- monoclinic C$_{8}$H$_{20}$Cl$_{4}$CuN$_{2}$O$_{4}$ (space group P2$_{1}$/c): r2SCAN+rVV10 magnitude of C$_{Q}$(Cu) 53.6 MHz, maximum copper nuclear quadrupole resonance (NQR) frequency 26.8 MHz
- tetragonal Ca$_{2}$Pt$_{4}$Ge$_{3}$Sb (space group P$\bar{4}$m2): r²SCAN bandwidth of hyperbolic dispersion 0.00 eV, average interband contribution to Im(ε) in the 800–2500 nm range 33
- cubic perovskite PbVO$_{3}$: r2SCAN+U V$_{zz}$ at the Pb nucleus 0.00 ×10²¹ V/m², V$_{zz}$ at the V nucleus 0.00 ×10²¹ V/m², V$_{zz}$ at the O nucleus 2.50 ×10²¹ V/m², EFG asymmetry parameter η at the O site 0.00, magnitude of C$_{Q}$(O) 1.55 MHz, maximum oxygen nuclear quadrupole resonance (NQR) frequency 0.465 MHz
- SnCuYS3 (space group Cmcm): r²SCAN theoretical density 4.79 g/cc
- monoclinic Co$_{2}$GaGe$_{2}$ (space group C2/c): r²SCAN occupation n_3d per Co atom 8.0, Co 3d-band center vs. E$_{F}$ (occupied states) -2.08 eV, occupation n_4s per Ga atom 1.2, Ga 4s-band center vs. E$_{F}$ (occupied states) -6.50 eV, occupation n_4p per Ga atom 2.0, Ga 4p-band center vs. E$_{F}$ (occupied states) -4.46 eV
- InHfRuO6 (space group P42nm): r²SCAN formation energy from the elements -2.14 eV atom⁻¹
- Al2O3 (space group C2/m): r²SCAN density-of-states mass of conduction electrons 0.40 m_e, effective density of states for electrons at T = 300 K 6.4e+18 cm⁻³, ΔE to next CB 1.01 eV, m$_{h}$* 4.0 m_e, valence band DOS mass 7.4 m_e, valence-band effective DOS at 300 K 5.1e+20 cm⁻³
- Ti7GaN2 (space group Fm-3m): r²SCAN formation energy from the elements -0.95 eV atom⁻¹
- monoclinic LaRhPdSn$_{2}$ (space group P2$_{1}$/m): r²SCAN mean net atomic charge of La from Bader analysis 1.60 e, mean net atomic charge of Rh from Bader analysis -1.14 e, mean net atomic charge of Pd from Bader analysis -0.81 e, mean net atomic charge of Sn from Bader analysis 0.17 e
- TiTaNb4 (space group C2/m): r²SCAN stiffness coefficient c$_{11}$ 218 GPa, stiffness coefficient c$_{12}$ 135 GPa, stiffness coefficient c$_{13}$ 149 GPa, stiffness coefficient c$_{22}$ 239 GPa, stiffness coefficient c$_{23}$ 121 GPa, stiffness coefficient c$_{33}$ 225 GPa
- ZnSnAs2 (space group P-4m2): HSE06 computed direct band gap 0.53 eV, computed E$_{g}$ (with SOC) 0.41 eV, computed smallest direct gap including spin–orbit coupling (SOC) 0.41 eV; vs measured: ZnSnAs2 (I-42d): band gap 0.75 eV, band gap 0.7 eV
- orthorhombic Ra$_{2}$MgAs$_{2}$ (space group Ibam): r2SCAN with spin–orbit coupling spin splitting of the valence band 0.00 meV, linear-in-k valence-band spin-splitting parameter 0.00 eV Å, magnitude of the conduction-band spin splitting 0.00 meV, linear spin-splitting coefficient of the conduction band 0.00 eV Å
- tetragonal SrIrPdGa$_{2}$ (space group P4/nmm): r²SCAN computed E$_{g}$ (with SOC) 0.00 eV
- orthorhombic TmCoC$_{2}$ (space group Amm2): r²SCAN (remark: metallic, and in good metals electrons carry most of the heat) B/G 1.75, longitudinal speed of sound 6.03 km/s, transverse wave speed c$_{T}$ 3.43 km/s, average sound velocity 3.82 km/s, Debye temperature θ$_{D}$ 504 K, glass limit of κ$_{lat}$ 1.4 W/mK
- C8H6N2O (space group P21/c): r2SCAN+rVV10 computed direct band gap 2.64 eV
- orthorhombic Ag$_{8}$GaAl$_{4}$ (space group Amm2): r²SCAN computed band-gap energy 0.00 eV
- monoclinic AgMn(SO$_{4}$)$_{2}$ (space group C2/m): r2SCAN+U shifted to the HSE06 gap n(589 nm) at 12° from the b axis 1.96, principal index of refraction at λ = 589 nm with vibration direction 42° from c 2.85, n (λ = 589 nm, E at 39° to a) 3.76
- Sc3PtGe3 (space group C2/m): r²SCAN computed band-gap energy 0.00 eV
- NaTl2CeBr6 (space group P21/c): r2SCAN+U ΔE$_{hull}$ 23 meV atom⁻¹, theoretical density 5.03 g/cc
- UBi2Cs2S6 (space group C2/m): r2SCAN+rVV10 stiffness coefficient c$_{46}$ 5.4 GPa
- CaMo2O4 (space group Cm): r2SCAN+U occupation n_4d per Mo atom 4.1, barycentre of the filled part of the Mo 4d band referenced to the valence band edge E$_{v}$ -3.19 eV, occupation n_2p per O atom 5.1, barycentre of the filled part of the O 2p band referenced to the valence band edge E$_{v}$ -4.08 eV
- superfluorous phase B (Mg$_{10}$Si$_{3}$O$_{14}$F$_{4}$): r²SCAN mean net atomic charge of Mg from Bader analysis 1.76 e, mean net atomic charge of Si from Bader analysis 3.30 e, mean net atomic charge of O from Bader analysis -1.71 e, mean net atomic charge of F from Bader analysis -0.91 e
- tetragonal Hg$_{2}$PaBr$_{5}$ (space group I4/mmm): r2SCAN+rVV10 volume per atom 36.7 Å3/atom
- hexagonal Zr$_{2}$PdAl$_{3}$ (space group P6$_{3}$/mmc): r²SCAN V$_{zz}$ at the Zr nucleus 1.20 ×10²¹ V/m², EFG asymmetry parameter η at the Zr site 0.00, magnitude of C$_{Q}$(Zr) 5.09 MHz, maximum zirconium nuclear quadrupole resonance (NQR) frequency 1.53 MHz, V$_{zz}$ at the Pd nucleus 3.59 ×10²¹ V/m², EFG asymmetry parameter η at the Pd site 0.00